Computed values

crystal	symmetry	system	lab value	theory	mean atomic volume [Å3/atom]
Cu₂Y₂Li	P4/mbm	at 2 GPa	-	PET-MAD-S 1.6 (machine-learned potential)	20.7
Ni₉CoFe₂	P4/mmm	-	-	r²SCAN	10.8
Zn₂BaSi	Cmcm	-	-	GGA-PBEsol	22.0
Al3As2Sb	Immm	-	-	GGA-PBEsol	19.8
Pt₂SSeTe₂	R3m	-	-	rVV10	23.7
Cs₂U₂O₇ (caesium diuranate)	C2/m	+1.5% biaxial strain in the (001) plane	-	vdW-DF2	21.6
In₂Al₃AuSe₈	P4̄	-	-	r²SCAN	26.3
CuIr7	Fm-3m	-1% biaxial strain in the (001) plane	-	GGA-PBEsol	13.7
Al₂Ga₂BP₅	R3m	-	-	r²SCAN	18.7
SnPt₂GeSe₂	P2₁	-4.5% biaxial strain in the (001) plane	-	GGA-PBEsol	18.3
IrTiLiSi	F4̄3m	-	-	MACE-MPA-0 (machine-learned potential)	13.6
Ti₂YN₃	I4/mmm	+1% biaxial strain in the (001) plane	-	r²SCAN	11.5
AuInGa4Se8	P-42m	-	-	GGA-PBEsol	24.7
Rb2KCu3Sb2	R-3m	-	-	MACE-MPA-0 (machine-learned potential)	31.2
Cr5Ge3C	P63/mcm	-3.6% uniaxial strain along [0001]	-	PET-OMat-S (machine-learned potential)	11.8
Ga₄In₃Sb₃As₄	R3m	-	-	r²SCAN	27.9
Au₂V	Cmcm	+2.4% biaxial strain in the (010) plane	unstrained Au2V (Cmcm): volume 15.93 Å³/atom (diffraction)	HSE	17.6
Y3GaSe4S2	P1	+3.6% biaxial strain in the (001) plane	-	r²SCAN	26.1
FePt3	I4/mmm	-1.5% biaxial strain in the (001) plane	unstrained FePt3 (Pm-3m): volume 14.42 Å³/atom (diffraction)	LDA	13.8
Y4GaAlN6	C2/m	-	-	HSE	12.8
Zn₂In₂O₅	P3̄m1	-	-	rev-vdW-DF2	12.1
Au₇Pt₃	Amm2	-	-	GGA-PBEsol	16.4
MoCoGe	Pnma	at 6 GPa	-	PET-MAD-S 1.6 (machine-learned potential)	12.8
CS2	P42/mnm	at 0.5 GPa	-	rVV10	24.4
Cd6Se5Te	P-3m1	-	-	GGA-PBEsol	23.1
LaNi2Ge	Cmcm	+0.8% biaxial strain in the (001) plane	-	GGA-PBEsol	17.5
InRuZrSc	P4mm	-	-	HSE	19.4
Cd₄SSe₂Te	P4/mmm	-	-	r²SCAN	23.7
ZnBeTe₂	Pm	-	-	GGA-PBEsol	24.9
Ga6NP4As	P3m1	-	-	GGA-PBEsol	19.0
Cu₇ScO₁₂	Im3̄	+1.5% biaxial strain in the (110) plane	-	GGA-PBEsol	9.5
Pd₄W	I4/m	-	-	SevenNet-l3i5 (machine-learned potential)	15.2